First-principles data

When a neutral C interstitial in TiNbZn2 (P4/mmm) (32-atom cell) is calculated with r²SCAN+SOC, the DOS within ~0.4 eV of E_F is 0.599 states/eV per atom.

When hexagonal Ca2Ga6La (P6/mmm) is calculated with GGA-PBEsol, the a-axis lattice constant is 7.352 Å, the c lattice constant is 4.338 Å, the mass per unit volume is 5.213 g/cc, the mean nearest-neighbour distance is 2.719 Å and the minimum distance between any two atoms is 2.442 Å.

We ran rMS-RPBEl on the point defect V(Cr)^{0} in rhombohedral CrFe3Ta2 (R-3m) (24-atom supercell, referenced to the pure elements) (remark: doubtful: it includes the strain energy of another functional's geometry) and found that its formation enthalpy is 2.02 eV.

When the point defect V(Si)^{0} in orthorhombic AlLuSi (Cmcm) (36-atom supercell, referenced to the pure elements) is calculated with GGA-PBEsol, the formation enthalpy is 1.68 eV.

We ran HSE03 on orthorhombic MgNi5P2 (Immm) and found that its calculated energy band gap is 0.00 eV.

We ran GGA-PBEsol on hexagonal BiFeSbSc3Ti3 (P-6) and found that its mass per unit volume is 6.244 g/cc, its mean nearest-neighbour distance is 2.701 Å, its a-axis lattice constant is 7.319 Å, its c lattice constant is 3.812 Å, its average distance between Bi and its 9 nearest neighbours is 2.985 Å and its average distance between Sb and its 9 nearest neighbours is 2.940 Å.

When the point defect V(Y)^{0} in tetragonal In5RuY (P4/mmm) (28-atom host supercell) is calculated with GGA-PBEsol, the DOS within ~0.4 eV of E_F is 0.491 states/eV per atom.

We ran GGA-PBEsol on a (100)-oriented slab of Mo4Nb3W4 (about 14 Å thick, orientation given in the ordered crystal's axes, with cobalt in place of the outermost tungsten) and found that its DOS within ~0.2 eV of E_F is 0.990 states/eV per atom, its spin polarization around the Fermi energy is -16.86 % and its maximum local spin moment is 1.075 μB.

When tetragonal IrPd3Sc4 (P4/mmm) is calculated with r²SCAN, the DOS within ~0.4 eV of E_F is 0.597 states/eV per atom.

We ran DD-r²SCANH on cubic HfO7V2 (Pa-3) and found that its calculated widest band gap in the vicinity of the Fermi level is 5.312 eV and its calculated HOMO-LUMO gap is 5.312 eV.

When tetragonal In2LaPd4 (I4/mmm) is calculated with rSCAN (remark: doubtful: it includes the strain energy of another functional's geometry), the ΔE_f is -0.75 eV per atom.

We ran r²SCAN+rVV10 on monoclinic IrNi2Pt8RuSi8 (Pm) (remark: doubtful: it includes the strain energy of another functional's geometry) and found that its ΔE_f is -0.58 eV per atom.

When tetragonal CaS5Sr4(100) surface (I4/mmm) (slab thickness = 6.3 Å) is calculated with PET-OMAD-S (machine-learned potential), the surface formation energy is 0.93 J m-2.

When the point defect Ni(Ag)^{0} in trigonal Ag2Ni7 (P-31m) (Ni-rich limit, 27-atom supercell) is calculated with HSE (remark: doubtful: it includes the strain energy of another functional's geometry), the formation enthalpy is -1.65 eV.

We ran r²SCAN on the (10-10) surface of Zn6S5Se (P31m) (17.2 Å film) and found that its ionization energy is 6.23 eV.

We ran GGA-PBEsol on hexagonal SeTeY2(11-20) surface (P6_3/mmc) (slab thickness = 4.1 Å) and found that its DOS within ~0.2 eV of E_F is 0.767 states/eV per atom.

We ran HSE on the point defect Se(S) in trigonal Ag3FrS2 (P-3m1) (1 of 12 replaced) and found that its calculated widest band gap in the vicinity of the Fermi level is 3.014 eV and its calculated HOMO-LUMO gap is 3.014 eV.

When the point defect V(O)^{0} (next to 2 Ga and 2 Mg) in monoclinic AlGa3Mg2O8 (C2/m) (28-atom host supercell) is calculated with DD-RSH-CAM, the calculated widest band gap in the vicinity of the Fermi level is 3.921 eV and the calculated HOMO-LUMO gap is 3.921 eV.

We ran GGA-PBEsol on rhombohedral Cr7Nb6(10-11) surface (R-3m) (slab thickness = 8.3 Å) and found that its DOS within ~0.2 eV of E_F is 1.239 states/eV per atom.

We ran AM05 on the (11-20) surface of CaAlSiH (P3m1) (4.1 Å film) and found that its surface formation energy is 1.03 J m-2.

We ran MS1 on monoclinic Pb2SeSn2Te3(010) surface (C2/m) (slab thickness = 11.1 Å) and found that its EA is 4.25 eV.

We ran HISS on trigonal BrCuINa(11-20) surface (P3m1) (slab thickness = 4.3 Å) and found that its ionization energy is 6.40 eV.

We ran rev-vdW-DF2 on the point defect Ca(In)^{0} in orthorhombic AlCaInS4 (Cmcm) (28-atom supercell, referenced to the pure elements) (remark: doubtful: it includes the strain energy of another functional's geometry) and found that its formation enthalpy is -1.67 eV.

We ran PBEsol+DMFT on monoclinic AlO3V(001) surface (P2_1/m) (slab thickness = 14.0 Å) (remark: not the ground state) and found that its max. long-lived d moment (PM state) is 1.951 μB and its maximum equal-time d-shell moment is 2.137 μB.

When a (110) film of Ba2CaTeO6 (about 12 Å thick, with Se for the outermost O) is calculated with GGA-PBEsol, the mean nearest-neighbour distance is 2.185 Å, the height difference Δz between the highest and lowest atoms is 13.43 Å and the d_NN between a substituted site and the rest of the film is 2.849 Å.

We ran r²SCAN-L on orthorhombic Ni4Ru(001) surface (Immm) (slab thickness = 12.4 Å) and found that its E_vac − E_F is 4.20 eV.

When rutile VO2 (P42/mnm) is calculated with MACE-MPA-0 (machine-learned potential), the atomic volume is 10.3 Å³/atom. In the lab, VO2 (P42/mnm) shows a volume of 9.77 Å³/atom (diffraction).

We ran GGA-PBEsol on rhombohedral Au3Pt(11-20) surface (R-3m) (slab thickness = 7.1 Å) and found that its calculated energy band gap is 0.00 eV.

When the point defect Re(Nb) in hexagonal NbS4W (P-6m2) (1 of 4 replaced) is calculated with GFN1-xTB (tight binding) (remark: doubtful: it relaxed to a cell whose proportions differ from the given one's by over 8%), the DOS within ~0.4 eV of E_F is 0.365 states/eV per atom.

When an isolated sheet of trigonal Fe2Te (P-3m1) (2-layer stack) is calculated with rVV10, the cleavage energy is 0.59 J m-2.

We ran r²SCAN on Ga substituting for Au in PdAuO2 (P63/mmc) (1 in 8) and found that its ΔE_sub is -1.09 eV.

We ran HSE on a neutral Pd vacancy (site 3 of 3) in Pd5Au2Ag (Pbam) (32-atom cell, from the pure elements) (remark: doubtful: it includes the strain energy of another functional's geometry) and found that its formation enthalpy is 1.23 eV.